- ZrTaRu intermetallic in I4mm, (110) facet, 11.3 Å thick: DFT (LDA) (remark: doubtful: it includes the strain energy of another functional's geometry) surface energy 2.67 J/m2
- Ba2InReO6 in Fm-3m, Cd substituting for In, 1 in 4: DFT-r2SCAN (remark: doubtful: it includes the strain energy of another functional's geometry) substitution energy E_sub 0.76 eV
- MgScZr₂ intermetallic in Pmm2: DFT-r2SCAN a 3.244 Å, lattice parameter b 4.411 Å, length of lattice vector c 6.543 Å, mass density 4.465 g/cm3, average nearest-neighbor distance 3.122 Å, minimum interatomic distance 3.095 Å
- copper indium manganese selenide CuIn₄MnSe₈ in R3m, neutral vacancy on the In sublattice (6-fold site), 28-atom simulation cell, with respect to the elemental phases: DFT-PBEsol E_f 2.70 eV
- delafossite CuYO₂ in R3̄m: DFT-r2SCAN a 3.530 Å, length of lattice vector c 17.06 Å; vs expt.: a = 3.53, c = 17.13 Å (3-layer polytype, powder)
- tantalum niobium oxide TaNbO₅ in Cm: DFT-HSE06 mass density 4.707 g/cm3, average nearest-neighbor distance 1.855 Å, lattice parameter b 6.673 Å, length of lattice vector c 5.801 Å, conventional unit cell angle β 130.9 degrees, average distance d_avg from Nb to the 5 nearest atoms 1.919 Å
- magnesium palladium arsenide MgPd₂As in Pnma: HSEsol computed energy band gap 0.00 eV
- In₈P₃As₂Sb₃ in Cm, Si substituting for P (site 1 of 3), site fraction 1/9: DFT-r2SCAN a 7.558 Å, lattice parameter b 4.369 Å, length of lattice vector c 29.07 Å, average distance from the dopant site to its 4 nearest neighbors 2.589 Å, change in average atomic volume 0.076 %
- calcium aluminum telluride CaAl₂Te₄ in P4/nbm, (100) facet, 12.0 Å thick: GAM surface energy 0.11 J/m2
- ScTiNi intermetallic in P6̄2m, (101̄0) facet, 9.1 Å thick: DFT-PBEsol surface energy 2.16 J/m2
- cobalt germanide Co₇Ge in Pmm2, neutral vacancy on the Ge sublattice, 32 atoms per supercell: r2SCAN+rVV10 N(E) within ~0.4 eV of E_F 0.826 states/eV per atom, spin polarization near E_F -65.13 %, total spin moment per cell 49.16 Bohr magnetons, highest spin moment of any atom 1.948 Bohr magnetons
- LaFBrI in R3m, Cl substituting for I, site fraction 1/7: DFT (LDA) (remark: doubtful: it includes the strain energy of another functional's geometry) substitution energy E_sub -0.84 eV
- Ca₃Mg₂Al₇ intermetallic in C2/m, (100) facet, 4.6 Å thick: DFT-r2SCAN (remark: doubtful: it includes the strain energy of another functional's geometry) surface energy 0.88 J/m2
- yttrium scandium aluminum nitride Y₃Sc₂Al₂N₇ in R3̄m, Zr substituting for Y (site 2 of 2), site fraction 1/9: DFT-r2SCAN a 3.221 Å, length of lattice vector c 54.88 Å, average distance from the dopant site to its 6 nearest neighbors 2.250 Å, change in average atomic volume -1.040 %
- tantalum ruthenium nickel silicide TaRuNiSi₃ in Cm: mBEEF computed energy band gap 0.00 eV
- Zn₃S₂Se in Cmc2₁, (110) facet, 7.6 Å thick: DFT-HSE06 average nearest-neighbor distance 2.294 Å, extent of the slab's atomic coordinates along the surface normal 7.328 Å, minimum interatomic distance 2.230 Å
- RbLiZnSe2 in I-4m2, As substituting for Se, 1 in 18: DFT-HSE06 computed largest energy gap near the Fermi level 1.321 eV, computed occupied-unoccupied gap 1.321 eV, total spin moment per cell 1 Bohr magnetons, highest spin moment of any atom 0.429 Bohr magnetons
- Nb10Ga6C in P-31m, V substituting for Nb (site 1 of 3), 1 in 30: DFT-HSE06 N(E) within ~0.4 eV of E_F 0.449 states/eV per atom
- barium strontium oxide Ba₃Sr₄O₇ in Immm, S substituting for O (site 4 of 4), site fraction 1/14: DFT-HSE06 substitution energy E_sub 1.58 eV
- scandium bismuth selenide Sc₂BiSe in R3̄m, (101̄0) facet, 3.4 Å thick: DFT-HSE06 N(E) within ~0.2 eV of E_F 0.694 states/eV per atom
- CoAg₂Cu intermetallic in R3m, (112̄0) facet, 4.1 Å thick: PET-OMat-S (machine-learned potential) surface energy 1.15 J/m2
- lead titanium tin oxide Pb₃TiSn₂O₉ in P3m1, neutral vacancy on the Pb sublattice (site 1 of 3), 30 atoms per supercell: DFT-r2SCAN average outward displacement of the defect's nearest neighbors 0.131 Å, maximum host-atom displacement 0.176 Å
- Sc3TiNi2Pd2 in F222: PET-OMat-S (machine-learned potential) excess enthalpy over a mechanical mixture of I4/mmm Sc₃TiPd₄ and I4/mmm Sc₃TiNi₄ 24.44 meV per atom
- LaRuPd₂Al₄ intermetallic in R3̄m, neutral vacancy on the La sublattice, 32-atom simulation cell, with respect to the elemental phases: PET-OMat-S (machine-learned potential) E_f 3.40 eV
- zirconium tantalum tin selenide ZrTaSn₂Se₈ in P2/m: MACE-MPA-0 (machine-learned potential) (remark: doubtful: it includes the strain energy of another functional's geometry) heat of formation -0.68 eV atom⁻¹
- Ru₂CoCuAl₄ intermetallic in P4mm, (110) facet, 4.2 Å thick: DFT-PBEsol computed energy band gap 0.00 eV
- AlGa₂P₂As in P3m1, C substituting for P (site 3 of 4), site fraction 1/12: PET-OMAD-S (machine-learned potential) substitution energy E_sub 2.68 eV
- molybdenum nickel arsenide MoNiAs in P6̄2m, (101̄0) facet, 20.6 Å thick: DFT-r2SCAN N(E) within ~0.2 eV of E_F 0.709 states/eV per atom
- ordered Cd₀.₇₅Zn₀.₂₅Te in Pmc2₁, neutral vacancy on the Te sublattice (site 4 of 4), 32 atoms per supercell: DFT-HSE06 computed largest energy gap near the Fermi level 1.639 eV, computed occupied-unoccupied gap 1.639 eV
- Ca4Mg6ZnIn3 in P1: DFT-HSE06 atomic volume 26.9 Å3/atom
- copper zinc tungsten oxide CuZn₂WO₆ in P1: PBEsol+DMFT largest local d moment surviving at long times in the paramagnet 0.839 Bohr magnetons, largest instantaneous d-electron local moment 0.937 Bohr magnetons
- lithium titanium oxide LiTi₃O₆ in R3, neutral vacancy on the Ti sublattice (site 3 of 3), 40 atoms per supercell: DFT-HSE06 total spin moment per cell 0.000 Bohr magnetons, highest spin moment of any atom 0.000 Bohr magnetons